tetragonal TiRuIrSn in I4̄m2 by LDA (VWN) → electronic density of states near the Fermi level (within about 0.2 eV) 0.315 states/eV per atom, Fermi-surface average of vF 5.908 10⁵ m/s
Sc2Si2O7 in P21/c by SevenNet-0 (machine-learned potential) → volume per atom 11.7 Å^3/atom [experiment: Sc2Si2O7 (C2/m): volume = 11.47 Å³/atom (diffraction)]
tetragonal In₂GaAlSb₄ in P4̄m2 by BEEF-vdW → formation energy from the elements -0.12 eV/atom
MgZn3S4 in P-43m, -4.5% biaxial strain in the (001) plane, other dimensions held by r2SCAN meta-GGA → calculated band-gap energy 3.32 eV [experiment: Zn0.75Mg0.25S (alloy, P63mc): band gap = 3.95 eV (film, 300 K, optical transmission)]
NaLi2MoF6 in R-3 by DFT (PBEsol) (remark: without LO-TO splitting) → ω_max(Γ) 527 cm⁻¹
tetragonal MgCdZn₂S₄ in I4̄2m, -1.5% uniaxial strain along [110] by DFT (PBEsol) → calculated direct gap Eg,dir 1.955 eV
rhombohedral GdYIr₃Ga in R3m, at 12 GPa by DFT (PBEsol) → volumetric strain -5.753 %
trigonal ordered In₀.₇₅Al₀.₂₅As in P3m1 by HISS+SOC → calculated band-gap energy 1.14 eV
hexagonal silicon diselenide in P6₃22 by HSE06 hybrid DFT → calculated direct gap Eg,dir 1.415 eV
monoclinic HfZrTiS₆ in Cm, +1.2% uniaxial strain along [010] by rVV10 (remark: without LO-TO splitting) → ω_max(Γ) 332 cm⁻¹
cubic Li₄MgZn₃As₄ in P4̄3m by r2SCAN meta-GGA → calculated band-gap energy 1.41 eV
orthorhombic Cu2GeSe3 in Imm2, +1% biaxial strain in the (001) plane, other dimensions held by r2SCAN+D3(BJ) → electronic density of states near the Fermi level (within about 0.2 eV) 0.137 states/eV per atom
VMo3S2Se6 in P3m1 by rVV10 → incompressibility 50 GPa
wurtzite aluminum arsenide in P6₃mc, at 3 GPa by HSE06 hybrid DFT → volume per atom 22.0 Å^3/atom [experiment: AlAs (F-43m) at ambient pressure: volume = 22.67 Å³/atom (diffraction)]
monoclinic Y₃Zn₂CdIn₆ in C2/m by DFT (PBEsol) → incompressibility 69 GPa
γ-TiCu in P4/nmm, +2.4% biaxial strain in the (100) plane, other dimensions held by GAM → lowest Γ-point phonon frequency excluding acoustic modes (imaginary reported as negative) 175.6 cm⁻¹